{"compound": "Li6ZnCl8", "space_group": "Fm-3m", "method": "PBEsol", "V/N [Å³/atom]": 17.5}
{"compound": "TaZn2", "space_group": "Cmmm", "system": "under uniaxial strain of -1.6% in the [001] direction", "method": "PBEsol", "V/N [Å³/atom]": 14.9}
{"compound": "ordered InSb0.5As0.5", "space_group": "P-4m2", "system": "at p = 4 GPa", "method": "MACE-MPA-0 (machine-learned potential)", "V/N [Å³/atom]": 30.5}
{"compound": "tetragonal SiS2", "system": "-1.5% (001) biaxial strain", "method": "PBE+D3(BJ)", "V/N [Å³/atom]": 20.6, "measured": "unstrained SiS2 (I-42d): volume 21.34 Å³/atom (diffraction)"}